DFT results

Compound	Symmetry	Case	Method	V/N [A^3/atom]	experiment
MgZn3O4	P3m1	+1% biaxial strain in the (11-20) plane	MACE-MPA-0 (machine-learned potential)	12.5	-
ZnSO4	F-43m	-	PBE	20.3	ZnSO4 (Pnma): volume = 11.55 Å³/atom (diffraction)
ordered BaS0.5Te0.5	R-3m	-1.5% biaxial strain in the (0001) plane	r2SCAN	37.6	-
ordered TlIn0.5Ga0.5Se2	I-42m	+3% uniaxial strain along [001]	SevenNet-0 (machine-learned potential)	29.2	-
Sn6Cu5Au	P-3m1	+3% biaxial strain in the (10-10) plane	PBEsol	19.6	-
YScO3	R-3c	at 4.5 GPa	r2SCAN	12.2	-
GaLiAsCl	I212121	-1% biaxial strain in the (010) plane	PET-MAD-S 1.6+D3(BJ) (machine-learned potential)	21.9	-
Fe3Cr5O14	P31m	-	PBE+U	15.5	-
Zn3SSeTe	P3m1	-1% biaxial strain in the (0001) plane	PBEsol	22.8	-
Co4C2AsCl	P-6m2	at 8 GPa	r2SCAN	10.4	-
ordered Hf0.8Zr0.2N	I4/m	-0.8% biaxial strain in the (001) plane	PET-OMAD-S (machine-learned potential)	11.3	-
AlPO4	I-4	-	PBEsol	15.5	volume = 12.94 Å³/atom (diffraction)
SnGeSSe	Pmc21	-	PBEsol	22.7	-
PdSeS	P21/c	-0.5% uniaxial strain along [001]	rVV10	21.2	-
In3GaSe4	P3m1	-0.5% biaxial strain in the (11-20) plane	MACE-MPA-0+D3(BJ) (machine-learned potential)	28.7	-
Ta5N6	P63/mcm	+1.6% uniaxial strain along [11-20]	PBE	11.3	unstrained Ta5N6 (P63/mcm): volume = 10.92 Å³/atom (diffraction)
Mn9LaSi4	I4/mcm	-	PBE	13.0	-
GeBi2Se2Te2	I-4m2	-	PET-MAD-S 1.6 (machine-learned potential)	31.3	-
ordered Ti2In0.5Al0.5N	P-6m2	+2.4% biaxial strain in the (11-20) plane	PBEsol	13.9	-
V2ZnO6	C2	at 15 GPa	r2SCAN	9.8	V2ZnO6 (C2) at ambient pressure: volume = 11.07 Å³/atom (diffraction)
In2Sc3YN6	Cm	-	PBE	12.6	-
PbTiS3	Pm-3m	-	r2SCAN	21.6	-
zincblende AlSb	-	-3% uniaxial strain along [001]	SevenNet-0 (machine-learned potential)	30.0	unstrained AlSb (F-43m): volume = 28.86 Å³/atom (diffraction)
SnTiSr2O6	I4/m	-1.6% uniaxial strain along [001]	PBEsol	12.4	-